DFT results

carbon dioxide in P4_2/mnm by DFT (LDA) -> mean atomic volume 8.2 Å3/atom [lab value: CO2 (Pa-3): volume 14.82 Å³/atom (150 K, diffraction)]
SiGe5 in I-4m2 by DFT-PBEsol -> mean atomic volume 22.4 Å3/atom
cesium chloride in Pm-3m, (110) plane strained biaxially by -3% by PET-OMAD-S (machine-learned potential) -> mean atomic volume 32.2 Å3/atom [lab value: unstrained CsCl (Pm-3m): volume 34.84 Å³/atom (diffraction)]
ordered Ta0.5Nb0.5P in Pmm2, uniaxial strain ε = -0.8% along [010] by DFT-PBE -> mean atomic volume 15.9 Å3/atom
In5NAs4 in Cm by GFN1-xTB (tight binding) -> mean atomic volume 24.9 Å3/atom
Sr2HfZrO6 in Fm-3m, external pressure of 5 GPa by DFT-PBEsol -> mean atomic volume 13.6 Å3/atom
HfZrGe2O8 in I-4, +1% biaxial strain in the (100) plane by MACE-MPA-0 (machine-learned potential) -> mean atomic volume 10.8 Å3/atom
thallium cadmium triiodide in Cmcm by DFT (LDA) -> mean atomic volume 33.4 Å3/atom